DFT results

r2SCAN+D3(BJ) gives Al8Te4Se3S [P3m1] an average electron effective mass of 0.58 mₑ.
PBE+D3(BJ) gives GaIn3Se4 [P3m1] (biaxial ε∥ = +1%, (10-10) plane) (remark: doubtful: the gap is so narrow that the bands may be inverted) an average electron effective mass of 0.07 mₑ.
r2SCAN+D3(BJ)-ATM gives Ti3ZrO8 [Cm] (biaxial ε∥ = +1.6%, (100) plane) an average electron effective mass of 2.37 mₑ.
DFT (PBEsol) gives NaLiNb2O6 [R3] (+2% biaxial strain in the (11-20) plane, other dimensions held) an average electron effective mass of 1.05 mₑ.
DFT (PBEsol) predicts that CdPbTe2 [P3m1] has an average electron effective mass of 0.31 mₑ.
DFT (PBEsol) gives antifluorite Na2Se [Fm-3m] (-1% biaxial strain in the (110) plane) an average electron effective mass of 0.23 mₑ.
DFT-LDA gives ZrHfGe2O8 [I-4m2] an average electron effective mass of 0.51 mₑ.
DFT (PBE) predicts that HfSi4C5 [Cm] has an average electron effective mass of 0.59 mₑ.
DFT (PBE) gives AlScBi2O6 [P4/mmm] an average electron effective mass of 0.18 mₑ.
rev-vdW-DF2 gives Ga3InSe3S [P3m1] (under biaxial strain of +2% in the (0001) plane, other dimensions fixed) (remark: doubtful: the gap is so narrow that the bands may be inverted) an average electron effective mass of 0.09 mₑ.
r2SCAN+rVV10 predicts that GaB4N5 [R3m] (-1% biaxial strain in the (10-10) plane) has an average electron effective mass of 0.47 mₑ.
DFT (PBE) gives Ga2SiO5 [Pnma] an average electron effective mass of 0.34 mₑ.
r2SCAN meta-GGA predicts that rutile ZnF2 [P4_2/mnm] (uniaxial strain ε = +3% along [001]) has an average electron effective mass of 0.44 mₑ.
DFT-LDA predicts that wurtzite ZnS [P6_3mc] has an average electron effective mass of 0.18 mₑ. Experimentally, it has an electron mass of 0.28 m_e (experimental value quoted from Madelung's 1992 compilation).
r2SCAN+D3(BJ) gives SiBr4 [P2_1/c] (biaxial ε∥ = +1.5%, (100) plane) an average electron effective mass of 0.73 mₑ.
mBJ gives AgCs3O [P6_3/mmc] (under biaxial strain of -3% in the (10-10) plane, other dimensions fixed) (remark: doubtful) an average electron effective mass of 0.53 mₑ.
r2SCAN meta-GGA predicts that NbLa3O7 [Cmcm] (uniaxial strain ε = +2.4% along [100]) (remark: doubtful) has an average electron effective mass of 1.60 mₑ.
TPSS gives TiSnBa2O6 [P4/mmm] (biaxial ε∥ = -3%, (001) plane) (remark: doubtful) an average electron effective mass of 0.65 mₑ.
DFT (PBE) gives Al4As3Sb [R3m] an average electron effective mass of 0.10 mₑ.
r2SCAN+rVV10 predicts that cubic SrTiO3 [Pm-3m] (-2% uniaxial strain along [110]) has an average electron effective mass of 0.58 mₑ. Measurements on SrTiO3 (Pm-3m) find an electron mass of 1.3 m_e (density-of-states, degenerate n-type, Schottky barrier tunnelling).
DFT-LDA gives NaCsCl2 [Cmcm] an average electron effective mass of 0.39 mₑ.
r2SCAN meta-GGA predicts that TiLi2O3 [C2/c] (biaxial ε∥ = -2.4%, (001) plane) has an average electron effective mass of 1.02 mₑ.
GLLB-SC gives Ga2AlAs3 [P3m1] an average electron effective mass of 0.07 mₑ.
DFT-LDA gives RuO4 [C2/c] (at a pressure of 6 GPa) an average electron effective mass of 1.66 mₑ.
DFT (PBEsol) gives HgBe3S2Se2 [P3m1] an average electron effective mass of 0.26 mₑ.
DFT (PBE) predicts that Na3H6VO7 [R3] has an average electron effective mass of 4.71 mₑ.
DFT (PBEsol) predicts that BaCaHf2O6 [Pm] (on the lattice of BaCaTi2O6) has an average electron effective mass of 0.52 mₑ.
DFT-LDA predicts that hexagonal LiO [P6_3/mmc] (uniaxial strain ε = +1% along [11-20]) has an average electron effective mass of 0.93 mₑ.
mBJ gives beta-Si3N4 [P6_3/m] an average electron effective mass of 0.52 mₑ. In the lab, Si3N4 (amorphous) shows an electron mass of 0.5 m_e (film, approximate value).
DFT (PBEsol) predicts that Ga4InP3As2 [R3m] has an average electron effective mass of 0.06 mₑ.
LDA (VWN) gives CuLiS [P6_3/mmc] (biaxial ε∥ = +3%, (0001) plane) an average electron effective mass of 0.12 mₑ.
DFT-LDA gives ZrTiO4 [Pc] (-2.4% biaxial strain in the (010) plane) an average electron effective mass of 2.04 mₑ.